DFT-HSE06 run on Cl4Fr2INa3 (Cm, no. 8) finished: atomic volume = 35 Å3/atom
DFT-r2SCAN run on β-Ga2O3 (C2/m, no. 12), biaxial ε_∥ = +1%, (001) plane (remark: without LO-TO splitting) finished: highest phonon wavenumber at q = 0 (without LO–TO splitting) = 755 cm-1 [measured: unstrained Ga2O3 (monoclinic beta, C2/m): highest zone-centre phonon = 766.9 cm⁻¹ (single crystal, 293 K, polarized micro-Raman)]
DFT-PBEsol run on C3NbSi3Sn (Pm, no. 6) finished: Debye temperature Θ_D from the average sound velocity = 539.5 K
EAM (force field) run on Al2Ta (P6/mmm, no. 191) (remark: doubtful: it relaxed to a cell whose proportions differ from the given one's by over 8%) finished: frequency of the lowest Γ-point optical mode (negative values denote imaginary frequencies) = 74.83 cm-1